We ran ωB97M-V//PBE0-D3(BJ) on the gas-phase reaction SiMe3(NHSiMe3) + NH3 → SiMe3(NH2) + SiMe3(NH2) (remark: not checked against measurements; the barrier from the reactants' complex may be much higher) and found that its Δ‡H (one step, 298 K, from separated reactants) is 164.0 kJ mol⁻¹, its ΔG‡ (298 K, 1 bar), one step, relative to separated reactants is 213 kJ mol⁻¹, its ΔG‡ (500 K, 1 bar), one step, relative to separated reactants is 246 kJ mol⁻¹ and its ΔG‡ (700 K, 1 bar), one step, relative to separated reactants is 280 kJ mol⁻¹.
When cleavage fracture on a (0001) plane decorated with Sc_Ru substitutional defects in ruthenium (Ru) (space group P63/mmc, No. 194) (Sc at the cleaved surface after relaxation, Sc areal density 3.95 nm⁻², i.e. 1 per 4 in-plane primitive cells, uncharged cell, interlayer spacing 2.13 Å at the cut) is calculated with r2SCAN, the Bader charge on Sc is 1.48 e, the d_min(Sc-Ru) is 2.751 Å and the z(Sc) − z(topmost host atom) is 0.50 Å.
We ran LDA on polar orthorhombic (Pca21) HfO2 ((111) film at 0% biaxial strain, single domain, axis 1 the long one and 3 along the polarization as counted from fluorite) (remark: not checked against measurements) and found that its piezoelectric modulus e33 is -1.47 C/m², its piezoelectric modulus e31 is -1.27 C/m², its piezoelectric modulus e32 is -1.36 C/m², its piezoelectric modulus e15 is -0.16 C/m² and its piezoelectric modulus e24 is 0.71 C/m².
When the gas-phase dissociation SiF2(OEt) → SiF2 + OEt is calculated with PBE0-D3(BJ)//ωB97X-D3(BJ) (remark: not checked against measurements; a structure keeps a stray imaginary mode), the bond strength (BDE, 0 K) is 2.82 eV.
When Cr on Ba's site in tetragonal BaTiO3 (space group P4mm) is calculated with r2SCAN with HSE06 band edges (remark: the perfect host is probably unstable at 0 K; a further charge may be stable; this method missed its lab check), the q_max (stable charge states) is 4 e and the lowest charge state that is stable is 0.00 e.
When a Ga atom (bonded to 4 O; to 5 O without the defect; 1.09 Å from the defect) at an O vacancy (charge 0; the missing O was bonded to 2 Ga and 1 Zn; nearest metals Ga at 1.1 Å, Zn at 2.1 Å, Ga at 2.8 Å, Ga at 3.0 Å and Ga at 3.2 Å) in a-InGaZnO4 is calculated with LAK on r2SCAN geometries (remark: such values missed their lab check; a learned potential made the glass; the sign means little, as η is near 1), the NQCC C_Q for Ga-71 is -21.7 MHz.
We ran r2SCAN+rVV10 on MoOCl4 adsorbed on bare NiAl(110) (coverage 1.08 per nm², reacted: split into MoOCl3 (on Al and Ni) and Cl (on Al and Ni), 1 Mo-Cl bond opened) (remark: this method missed its lab check; other products may be lower) and found that its adsorption energy with surface reaction, referenced to the gas-phase molecule (exothermic negative) is -3.50 eV.
We ran r2SCAN+rVV10//rev-vdW-DF2 on the reaction CH2NH2* → CHNH2* + H* on Si-terminated TaSi2(10-12) (remark: not checked against measurements; the surface itself rearranges) and found that its reaction energy relative to isolated adsorbed species, without coadsorbate interactions is 0.37 eV.
We ran r2SCAN+rVV10 on PH3 on partially silylated alpha-cristobalite SiO2(101) with 2.4 OSiMe3 and 2.4 OH per nm² (molecularly adsorbed at 0.61 per nm²) (remark: one of several forms of this termination) and found that its surface deformation energy is 0.08 eV, its adsorbate strain energy (distortion/interaction analysis) is 0.01 eV, its interaction energy between the distorted adsorbate and distorted surface is -0.43 eV, its nonlocal dispersion contribution to the adsorption energy is -0.20 eV, its ZPE change on adsorption is 0.06 eV and its maximum harmonic frequency of the adsorbate is 2439 cm-1.
Experimentally, the (110) surface of Nb (Im-3m) has a work function of 4.63 eV ((110) face). We ran LDA on rescaled PBEsol geometries on a (1 1 0)-oriented surface of niobium (Nb) (space group Im-3m, No. 229) (unreconstructed surface) (remark: not checked against measurements) and found that its work function is 4.8 eV.
When Si-O bond breaking (Ti silicate cluster: Si(OH)3-OTi(OH)3, etchant: H3PO4, solvent: water) (associative pathway, 3 additional explicit waters, etchant concentration 1 mol/L) is calculated with r2SCAN-D4/SMD//B3LYP-D4 (remark: this method missed its lab check; the change with temperature is unreliable; a lower path may exist; the metal has fewer neighbors than in many solids, so may react far more easily than its film; the metal may hold too few waters; forms with a further bridge, which can be much lower, were left out), the log10 of the per-bond transition state theory rate in s⁻¹ at 80 °C in 1 M etchant is 1.6 and the log10 of the per-bond transition state theory rate in s⁻¹ at 160 °C in 1 M etchant is 1.5.
When one K atom on free-standing monolayer 1H-WS2 with two neighbouring empty S columns is calculated with r2SCAN+rVV10 (remark: not checked against measurements), the permeation barrier across the sheet, referenced to the landing site is 5.55 eV.